| Formula | Symmetry | System | lab value | Theory | Remark | Result |
|---|---|---|---|---|---|---|
| Cu$_{2}$InSn | P-3m1 | P-3m1 order with 75% unlike pairs | - | HSE06 | - | computed band gap 0.00 eV |
| double perovskite Ca$_{2}$LaNbO$_{6}$ | - | -0.5% uniaxial strain along [001] | - | r2SCAN | - | electron effective mass 1.17 m_e |
| BaF$_{2}$ (barium fluoride) | P4/nmm | -0.5% uniaxial strain along [110] | unstrained BaF2 (Fm-3m): volume 19.86 Å³/atom (diffraction) | PET-OMat-S (machine-learned potential) | - | volume 19.1 Å³/atom |
| Cl$_{2}$H$_{4}$MnO$_{2}$ | C2/m | - | - | HSE06 | not the ground state | computed band gap 5.05 eV |
| Ag$_{2}$S$_{3}$Si | Cmc2$_{1}$ | - | - | mBJ | - | electron effective mass 0.34 m_e |
| Ge$_{9}$Sn | I-4 | - | - | AM05 | - | formation energy 0.01 eV/atom |
| FeNi$_{4}$Pd$_{2}$Pt | Pmmm | on the lattice of FeCo2PtNi4 | - | optB86b-vdW | - | magnetic moment 0.74 μB/atom |
| CaLaGaGe | Amm2 | - | - | HSE06 | - | lowest optical phonon at the zone centre (negative if imaginary) 99.87 cm⁻¹ |
| GaMg$_{2}$NiO$_{6}$ | R3 | - | - | PBEsol | - | magnetic moment 0.10 μB/atom |
| C$_{32}$H$_{34}$N$_{2}$O$_{2}$S$_{2}$ | P-1 | at 1.5 GPa | - | PET-OMat-S+D3(BJ) (machine-learned potential) | - | lowest optical phonon at the zone centre (negative if imaginary) 47.79 cm⁻¹ |
| TiFe3Tl2 | P4/mmm | - | - | r2SCAN | doubtful | magnetic moment 1.12 μB/atom |
| As$_{3}$B$_{6}$InN$_{4}$ | Imm2 | -0.8% biaxial strain in the (010) plane | - | PBEsol | - | volume 10.0 Å³/atom |
| CuMnO$_{3}$SeSr$_{2}$ | P4/nmm | - | - | MACE-MPA-0 (machine-learned potential) | - | bulk modulus 64 GPa |
| CdNi2 | Pnma | - | - | HSE12s | doubtful: the cell isn't fully relaxed | computed band gap 0.00 eV |
| Mn2Pd4SiGe | Amm2 | no spin | - | MS-B86bl | doubtful: it includes the strain energy of another functional's geometry | energy relative to the ferromagnetic start 1666 meV per Mn atom |
| Al$_{2}$S$_{3}$SeTl$_{2}$ | C2/m | - | - | PBEsol | - | hole mass (harmonic mean over directions) 1.125 m_e |
| Na$_{2}$CN$_{2}$ (disodium cyanamide) | C2/m | - | - | SCAN0 | - | computed band gap 5.14 eV |
| Ni$_{7}$Ta$_{2}$ | C2/m | - | - | SevenNet-l3i5 (machine-learned potential) | - | shear modulus (Hill average) 71.67 GPa; Young's modulus (Hill average) 194.1 GPa; Poisson's ratio (Hill average) 0.354; longitudinal speed of sound in a polycrystal 5.175 km/s; transverse speed of sound in a polycrystal 2.459 km/s; elastic Debye temperature 359.5 K |
| CoP$_{2}$U | P4/nmm | - | - | rMS-RPBEl | doubtful: it includes the strain energy of another functional's geometry | formation energy -0.69 eV/atom |
| AsFeTi | P-62m | - | - | SevenNet-0 (machine-learned potential) | doubtful: it relaxed to a cell whose proportions differ from the given one's by over 8% | volume 13.5 Å³/atom |
| CdMg$_{2}$O$_{5}$Zn$_{2}$ | I-4m2 | - | - | r2SCAN | - | formation energy -2.05 eV/atom |
| C12H12N2Te2 | P-1 | at 6 GPa | - | r²SCAN+D3(BJ) | - | electron effective mass 0.74 m_e |
| Ni$_{2}$Pd$_{9}$Te | P4/mmm | - | - | MACE-MPA-0 (machine-learned potential) | - | formation energy -0.04 eV/atom |
| Ba4Ti3Se10 | I4/mmm | - | - | PBEsol | - | formation energy -1.56 eV/atom |